formula	symmetry	case	theory	remark	result	experiment
Ti2S3Se	P3m1	-	rev-vdW-DF2	-	V/N 19.2 Å3/atom	-
PbGeSi4N8	Pm	-	GFN1-xTB (tight binding)	-	lowest Γ-point phonon frequency excluding acoustic modes (imaginary reported as negative) 66.45 cm^-1	-
Ni10HgAu	C2/m	+6.75% shear strain between [010] and [100]	HSE	doubtful: the cell isn't fully relaxed	magnetic moment per atom 0.73 μB/atom	-
L21-TiNi2Al	-	-	LAK	-	V/N 13.0 Å3/atom	-
HfCoSi	Pnma	+2.4% biaxial strain in the (001) plane	PET-OMat-S (machine-learned potential)	-	V/N 14.8 Å3/atom	-
AlW8	I4/mmm	-	MACE-MPA-0 (machine-learned potential)	-	V/N 15.9 Å3/atom	-
MgZn6Te7	R3m	ε_biax = +0.75% in the (11-20) plane	GGA-PBEsol	-	reciprocal of the direction-averaged inverse hole effective mass 0.217 mₑ; E_strained − E_unstrained 0.809 meV/atom; direction-averaged in-plane stress σip (positive for tension) 0.671 GPa	-
Ca2NbN3	C2/c	-1% biaxial strain in the (010) plane	HSE	-	computed lowest direct bandgap 3.479 eV	-
Mn3Ge	P6_3/mmc	-	GGA-PBEsol	-	N(E) within ~0.2 eV of EF 1.262 states/eV per atom; spin polarisation near the Fermi level 51.67 %; maximum site-projected spin moment 1.470 Bohr magnetons	ordered moment = 2.4 μB (D0_19, for Mn, 77 K, composition Mn3.4Ge)
calcite-type gallium borate	R-3c	lattice fixed to that of IrBO3	GGA-PBEsol	-	median optical transition energy 10.05 eV	-
TiVO4	I-4m2	-1.5% biaxial strain in the (001) plane	GGA-PBEsol	-	N(E) within ~0.2 eV of EF 0.526 states/eV per atom; spin polarisation near the Fermi level 90.76 %; maximum site-projected spin moment 0.927 Bohr magnetons; E_strained − E_unstrained 4.460 meV/atom; direction-averaged in-plane stress σip (positive for tension) -4.055 GPa	-
BaSrAgBi	F-43m	+1% biaxial strain in the (111) plane	DFT-LDA	-	V/N 32.4 Å3/atom	-
Ba2Mo2PO5	P4/mmm	-	MS-PBEl	-	N(E) within ~0.2 eV of EF 0.261 states/eV per atom	-
orthorhombic chromium monoboride	-	-	PBEsol+DMFT	-	highest long-lived on-site d-electron moment in the paramagnetic (PM) phase 0.218 Bohr magnetons; max. d-shell μ_inst 1.865 Bohr magnetons; m*/m_band 1.244	-
Ru2Co8Ni	C2/m	-	HSE	doubtful: it includes the strain energy of another functional's geometry	formation energy -0.08 eV atom⁻¹	-
MnCoGe	P6_3/mmc	-	WC	-	N(E) within ~0.2 eV of EF 0.769 states/eV per atom; spin polarisation near the Fermi level -9.08 %; maximum site-projected spin moment 2.497 Bohr magnetons	ordered moment = 2.4 μB (hexagonal Ni2In-type, for Mn, NMR)